Calculated properties

At the M06-SX level, a Ge-for-Sn substitution (6-fold site) in orthorhombic SrSn2Te3 [Pmc2_1] (on 1 of 8 sublattice sites) shows a calculated widest DOS gap near the Fermi level EF of 0.943 eV and a calculated E_gap (HOMO-LUMO) of 0.943 eV.

At the HSE03 level, C substituting for B in a sheet of BSe (1 in 32) (remark: doubtful: differences from other cells or methods may come from unequal k-meshes, smearings or other settings) shows a calculated widest DOS gap near the Fermi level EF of 2.213 eV, a total spin magnetic moment of the cell of 1 μ_B and a highest spin magnetic moment among all atomic sites of 0.185 μ_B.

At the PBEsol level, an I-for-Se substitution (next to 3 Sn) in a sheet of Sn3TeSe8 (on 1 of 24 sublattice sites) shows a calculated widest DOS gap near the Fermi level EF of 0.340 eV and a calculated E_gap (HOMO-LUMO) of 0.000 eV.

At the HSE06 level, β-Sr2SiO4 [P2_1/c] shows a calculated widest DOS gap near the Fermi level EF of 6.310 eV and a calculated E_gap (HOMO-LUMO) of 6.310 eV.

According to DD-r2SCANH, NiV2O6 [C2/c] has a calculated widest DOS gap near the Fermi level EF of 4.442 eV, a calculated E_gap (HOMO-LUMO) of 4.442 eV and a highest spin magnetic moment among all atomic sites of 1.769 μ_B.

At the rev-vdW-DF2 level, Ag3PO4 [R3c] shows a calculated widest DOS gap near the Fermi level EF of 0.620 eV and a calculated E_gap (HOMO-LUMO) of 0.620 eV.

According to r²SCAN, rhombohedral NaLiSn2Br6 [R3] has a calculated widest DOS gap near the Fermi level EF of 3.172 eV and a calculated E_gap (HOMO-LUMO) of 3.172 eV.

According to DD-RSH-CAM, 2H-MoS2 has a calculated widest DOS gap near the Fermi level EF of 1.437 eV and a calculated E_gap (HOMO-LUMO) of 1.437 eV.

According to r²SCAN, neutral Ti on the W site in tetragonal K2TiWN4 [I-4] (cell size N_atoms = 40) has a calculated widest DOS gap near the Fermi level EF of 2.187 eV and a calculated E_gap (HOMO-LUMO) of 0.000 eV.

According to HSE06, Ge substituting for Bi in Bi2SSe2 [C2/m] (1 in 14) (remark: doubtful) has a calculated widest DOS gap near the Fermi level EF of 0.418 eV.

At the LDA level, orthorhombic Al3PAsSb [C222] shows a calculated widest DOS gap near the Fermi level EF of 1.013 eV and a calculated E_gap (HOMO-LUMO) of 1.013 eV.

According to DSH, Ca substituting for Mg in wurtzite MgSe [P63mc] (1 in 18) has a calculated widest DOS gap near the Fermi level EF of 4.616 eV and a calculated E_gap (HOMO-LUMO) of 4.616 eV. When undoped MgSe (zincblende, F-43m) is measured, the band gap is 4.0 eV.

According to DD-RSH-CAM, an Au-for-Ti substitution in tetragonal PbTiO3 [P4mm] (on 1 of 8 sublattice sites) has a calculated widest DOS gap near the Fermi level EF of 2.402 eV, a calculated E_gap (HOMO-LUMO) of 2.402 eV, a total spin magnetic moment of the cell of 1 μ_B and a highest spin magnetic moment among all atomic sites of 0.795 μ_B.

According to r2SCANh, Ag substituting for Mg in MgCd3Po4 [I-42m] (1 in 4) has a calculated widest DOS gap near the Fermi level EF of 0.245 eV and a highest spin magnetic moment among all atomic sites of 0.049 μ_B.

According to HSE06, a S-for-N substitution (site 2 of 4) in rhombohedral Y6ScGaN8 [R-3m] (on 1 of 24 sublattice sites) has a calculated widest DOS gap near the Fermi level EF of 1.180 eV and a calculated E_gap (HOMO-LUMO) of 0.000 eV.

At the HSE06 level, KHTe [P1] (remark: doubtful) shows a calculated widest DOS gap near the Fermi level EF of 1.052 eV and a calculated E_gap (HOMO-LUMO) of 1.052 eV.

At the AM05 level, a Ru-for-Si substitution in cubic SiN2 [Pa-3] (6.25% Ru-doped) shows a calculated widest DOS gap near the Fermi level EF of 3.349 eV and a calculated E_gap (HOMO-LUMO) of 0.000 eV.

At the PBE0 level, a neutral Co vacancy in BaCoTaO5 [C2/c] (32-atom cell) shows a calculated widest DOS gap near the Fermi level EF of 2.999 eV, a calculated E_gap (HOMO-LUMO) of 2.999 eV, a total spin magnetic moment of the cell of 15 μ_B and a highest spin magnetic moment among all atomic sites of 3.213 μ_B.

At the PBEsol level, monoclinic In3Al3P5Sb [Cm] shows a calculated widest DOS gap near the Fermi level EF of 0.770 eV and a calculated E_gap (HOMO-LUMO) of 0.770 eV.

At the HSE06 level, tetragonal MgInAlTe4 [I-4] shows a calculated widest DOS gap near the Fermi level EF of 2.198 eV and a calculated E_gap (HOMO-LUMO) of 2.198 eV.

At the HSE06 level, Br substituting for Se (site 3 of 3) in Cd4Se3Te [R3m] (1 in 12) shows a calculated widest DOS gap near the Fermi level EF of 0.661 eV and a calculated E_gap (HOMO-LUMO) of 0.000 eV.

According to HSE06, an O-for-F substitution in cubic Hg3S2F2 [I2_13] (6.25% O-doped) (remark: doubtful: the run may have ended in a false, metastable or unconverged electronic or spin state) has a calculated widest DOS gap near the Fermi level EF of 1.987 eV and a calculated E_gap (HOMO-LUMO) of 0.000 eV.

According to HSE06, a Zn-for-Cu substitution in tetragonal Be2CuGaTe4 [I-42m] (on 1 of 4 sublattice sites) has a calculated widest DOS gap near the Fermi level EF of 1.407 eV and a calculated E_gap (HOMO-LUMO) of 0.000 eV.

According to r²SCAN, an As-for-Se substitution (site 1 of 3) in monoclinic Cs2GeSe3 [C2/m] (on 1 of 18 sublattice sites) (remark: doubtful) has a calculated widest DOS gap near the Fermi level EF of 1.038 eV.

At the DD-RSH-CAM level, a neutral I monovacancy (14-fold site) in orthorhombic InPb2I5 [Fmmm] (cell size N_atoms = 32) shows a calculated widest DOS gap near the Fermi level EF of 2.171 eV and a highest spin magnetic moment among all atomic sites of 0.127 μ_B.

At the HSE06 level, a Te-for-Mg substitution in bridgmanite (MgSiO3) (on 1 of 8 sublattice sites) shows a calculated widest DOS gap near the Fermi level EF of 3.097 eV and a calculated E_gap (HOMO-LUMO) of 3.097 eV. Experimentally, undoped MgSiO3 (enstatite, Pbca) has a band gap of 8.8 eV (300 K, normal-incidence specular reflectance).

At the r2SCAN50 level, neutral Cu on the Si site in Han purple (BaCuSi2O6) [I4/mmm] (cell size N_atoms = 40) (remark: doubtful) shows a calculated widest DOS gap near the Fermi level EF of 4.846 eV, a calculated E_gap (HOMO-LUMO) of 4.846 eV, a total spin magnetic moment of the cell of 3 μ_B and a highest spin magnetic moment among all atomic sites of 0.905 μ_B.

According to mTASK, Cd substituting for In (site 3 of 3) in In3Ga3Se5Te [P3m1] (1 in 9) has a calculated widest DOS gap near the Fermi level EF of 1.087 eV and a calculated E_gap (HOMO-LUMO) of 0.000 eV.

At the LDA level, a Hg-for-Zn substitution in rhombohedral Cd3ZnS4 [R3m] (on 1 of 4 sublattice sites) shows a calculated widest DOS gap near the Fermi level EF of 0.772 eV and a calculated E_gap (HOMO-LUMO) of 0.772 eV.

According to HSE06, Sr3Ti2SnO9 [P-3m1] has a calculated widest DOS gap near the Fermi level EF of 4.146 eV and a calculated E_gap (HOMO-LUMO) of 4.146 eV.

According to HSE06+D3(BJ), skippenite (Bi2Se2Te) has a calculated widest DOS gap near the Fermi level EF of 1.144 eV and a calculated E_gap (HOMO-LUMO) of 1.144 eV. Measurements on Bi2Se2Te (alloy, R-3m) find a band gap of 0.25 eV (ARPES at 10-80 K).

According to PBEsol, neutral interstitial F in orthorhombic Rb2P3 [Fmmm] (cell size N_atoms = 30) has a calculated widest DOS gap near the Fermi level EF of 0.751 eV and a calculated E_gap (HOMO-LUMO) of 0.000 eV.